First-principles data

CoP2O6 (space group P-31m), on the lattice of CoAs2O6 by optPBE-vdW → elastic stiffness coefficient c44 35.01 GPa, maximum atom-resolved spin moment 2.658 μ_B, Poisson's ratio νH in the Hill approximation 0.222, speed of sound (longitudinal, polycrystalline) 6.418 km s⁻¹, polycrystalline shear wave velocity 3.836 km s⁻¹, Debye temperature from elastic constants 580.4 K
RuTa2 (space group C2/m), [100] axis strained uniaxially by -1.2% by r2SCAN meta-GGA → mean atomic volume 16.5 Å^3/atom
Al2PbRb2Sn (space group P4mm), +4.5% shear deformation between [110] and [001] by HSE06 hybrid DFT (remark: doubtful) → DOS within ~0.2 eV of EF 0.116 states/eV per atom
Ni2PdPtSi4Ti4 (space group Pm) by HSE03 → calculated lowest direct band-gap energy E_dir 0.965 eV
Co3Pt2 (space group P-3m1), biaxially strained by +0.75% in the (0001) plane by DFT (PBEsol) → strain component in the direction normal to (0001) -0.540 %
AgScSi (space group P-62m) by DFT-LDA (remark: doubtful: it includes the strain energy of another functional's geometry) → ΔHf -0.63 eV atom⁻¹
CGe9Si2 (space group P3m1) by GFN1-xTB (tight binding) → lowest zone-center optical phonon frequency (negative if imaginary) 25.10 cm⁻¹
MoP2 (space group Cmc21), biaxially strained by +0.8% in the (001) plane by SG4 → calculated band gap 0.00 eV [measured: unstrained MoP2 (orthorhombic Cmc21): band gap = 0 eV (metallic, no gap)]
CMo2 (space group Pbcn) by DFT (PBEsol) → mean atomic volume 12.2 Å^3/atom
Ba2FeO6Ta (space group P4/mmm) by mBEEF (remark: not the ground state; doubtful: the k-mesh, or the interpolation on it, may be too coarse) → total magnetic moment per atom 0.47 μ_B/atom
GeF4 (space group Fdd2) by rev-vdW-DF2 → mass per unit volume 3.018 g/cm³, mean distance to the closest neighbouring atom 1.713 Å, ⟨d⟩ from the Ge site to its 4 NNs 1.714 Å [measured: GeF4 (phase not stated): density = 3.148 g/cm³ (78 K)]
As3C3I3 (space group R-3c), under an applied pressure of 3 GPa by DFT-LDA → electron effective mass 0.44 m_e
AgCuO4Sc2 (space group P-6m2) by r2SCAN meta-GGA → bulk elastic modulus 142 GPa
MgSiO3 post-perovskite (space group Cmcm), -3% biaxial strain in the (001) plane by HSE06 hybrid DFT → strong-absorption onset (α = 10 μm⁻¹) 9.269 eV, power reflection coefficient at 589 nm 6.715 %, refractive index n (λ = 589 nm) 1.700, optical extinction coefficient at a wavelength of 589 nm 0.000, refractive index n (λ = 193 nm) 1.810, optical extinction coefficient at a wavelength of 193 nm 0.000 [measured: unstrained MgSiO3 (clinoenstatite): refractive index = 1.654 (at 589 nm, single value for biaxial crystal)]
A15 IrNb3 by DFT-LDA → DOS within ~0.2 eV of EF 0.692 states/eV per atom
Hg3Ru2Y (space group P6/mmm), fixed YRu2Zn3 cell by DFT (PBEsol) → elastic stiffness coefficient c33 561.5 GPa, elastic stiffness coefficient c44 117.1 GPa, maximum atom-resolved spin moment 0.000 μ_B, Poisson's ratio νH in the Hill approximation 0.379, speed of sound (longitudinal, polycrystalline) 5.526 km s⁻¹, polycrystalline shear wave velocity 2.441 km s⁻¹
AtCl3Si (space group Pmn21) by HSE06+D3 → mass per unit volume 2.997 g/cm³, mean distance to the closest neighbouring atom 2.122 Å, cell length a 8.350 Å, unit cell dimension b 7.207 Å, lattice constant c 6.343 Å, average distance from the Cl site to its first coordination shell 2.029 Å
Cs2NaZnF6 (space group Fm-3m), +0.5% biaxial strain in the (111) plane by DFT (PBEsol) → strain energy Es 0.190 meV/atom, half-trace of the in-plane stress tensor (compression negative) 0.364 GPa
Cr2HfIn (space group P4/mmm) by SCAN (remark: not the ground state) → total magnetic moment per atom 1.25 μ_B/atom
P (space group P42/mnm) by DFT-LDA → mean atomic volume 15.9 Å^3/atom [measured: P (Cmce): volume = 19.03 Å³/atom (293 K, diffraction)]
Cu2Fe3Ir3 (space group Cmmm), -3.6% biaxial strain in (001), no Poisson relaxation by PBEsol+DMFT → calculated band gap 0.00 eV
Ir7W (space group Fm-3m) by OFR2 → DOS within ~0.2 eV of EF 0.650 states/eV per atom
Be2CdZn2Se5 (space group I-4m2) by PET-OMat-S (machine-learned potential) → ΔHf -0.68 eV atom⁻¹
Hf3TiS4Se4 (space group P-3m1), +1.5% biaxial strain in the (0001) plane, other dimensions held by r²SCAN+D3(BJ) → mean distance to the closest neighbouring atom 2.584 Å, shortest Se–neighbor distance in the first coordination shell 2.582 Å, longest Se–X distance (X = first-shell neighbor) 2.651 Å
GeO4V (space group Pmmm) by SOGGA11 → total magnetic moment per atom 0.16 μ_B/atom
Au2Ni (space group Cmmm), Amm2 atomic arrangement by DFT (PBEsol) (remark: doubtful: it relaxed to a cell whose proportions differ from the given one's by over 8%) → DOS within ~0.4 eV of EF 1.222 states/eV per atom, ΔE relative to the I4/mmm configuration 36.52 meV/atom
CuMnSc2Si4 (space group Amm2), fixed Sc2MnCuGa4 cell by DFT (PBEsol) → total magnetic moment per atom 0.08 μ_B/atom
C10H7Sb3 (space group P-1) by rVV10 → bulk elastic modulus 11 GPa
GeWZr (space group P4/nmm) by r2SCAN meta-GGA → mean atomic volume 17.7 Å^3/atom
Al2ZrTaN4 (space group P2/m) by SevenNet-0 (machine-learned potential) → ΔHf -1.16 eV atom⁻¹
BSiTi3 (space group Cmcm), under an applied pressure of 6 GPa by HSE06 hybrid DFT → calculated band gap 0.00 eV
Co4NiSi9W (space group R3m) by MACE-MPA-0 (machine-learned potential) → lowest zone-center optical phonon frequency (negative if imaginary) 60.45 cm⁻¹